[r2SCAN] Al3Au4Zr2 in Cmce, No. 64: Zr 4d projected DOS at the Fermi level (states/eV per Zr atom) = 1.34, Au 5d projected DOS at the Fermi level (states/eV per Au atom) = 0.12, Al 3p projected DOS at the Fermi level (states/eV per Al atom) = 0.28
[HSE06] KZn4(PO4)3 in Pccn: calculated band gap = 5.56 eV
[r2SCAN+rVV10] HfP2Se6 in R3, No. 146: conduction-band effective mass = 1.70 m0
[r2SCAN] Ba2GaPd6Sn in C2/m, No. 12: density of states at the Fermi level = 0.35 per eV per atom
[r2SCAN] Au4Sb in Imma, No. 74: reflectivity for light of wavelength 450 nm = 61 %, reflectivity for light of wavelength 550 nm = 65 %, reflectivity for light of wavelength 633 nm = 64 %, reflectivity for light of wavelength 650 nm = 64 %
[r2SCAN] FrLiS2Zn in I-4m2, No. 119: splitting of the top two valence bands = 0.00 eV
[HSE06] Ca2N2Zn in I4/mmm, No. 139: calculated lowest direct bandgap = 1.97 eV, calculated band gap in the presence of spin-orbit coupling = 1.64 eV [experiment: smallest direct gap = 1.9 eV (crystalline Ca2N2Zn, powder), band gap = 1.6 eV (crystalline Ca2N2Zn, powder)]
[r2SCAN+rVV10] Cl2S2Sr3 in C2/m, No. 12: E_hull = 94 meV atom⁻¹, cohesive energy of the solid = 4.67 eV per atom, calculated density = 3.00 g/cm³
[r2SCAN+rVV10] La7SiBi2N2 in I4/mmm: imaginary part of the dielectric constant due to interband transitions at 0.5 eV = 40, imaginary part of the dielectric constant due to interband transitions at 0.75 eV = 22, imaginary part of the dielectric constant due to interband transitions at 1 eV = 18, imaginary part of the dielectric constant due to interband transitions at 1.25 eV = 11, imaginary part of the dielectric constant due to interband transitions at 1.5 eV = 9.5, imaginary part of the dielectric constant due to interband transitions at 2 eV = 10
[r2SCAN] RbAu3Ga2 in Pnma: lightness (L*) = 80, redness (a*) = 0.00, yellowness (b*) = 2, chroma in the CIE L*a*b* colour space = 2
[r2SCAN] IrLa2Ni3Si4 in P4mm, No. 99: unscreened Drude plasma frequency ħω_p = 4.07 eV, unscreened plasma energy (minimum over polarisation directions) = 2.34 eV, lowest plasmon energy = 15.73 eV, plasmonic quality factor −ε_1/ε_2 at 633 nm = 0.12, solar-weighted absorptance of an optically thick sample = 42 %, visible light transmission (VLT) through a 10 nm film = 35 %
[r2SCAN] Al2Hf3N in P4132, No. 213: plasma energy ħω_p = 2.24 eV, Fermi velocity v_F (rms) = 2.29 ×10⁵ m/s, interconnect figure of merit ρλ = 26.7 ×10⁻¹⁶ Ω m², transport spin polarization P_t = 25 %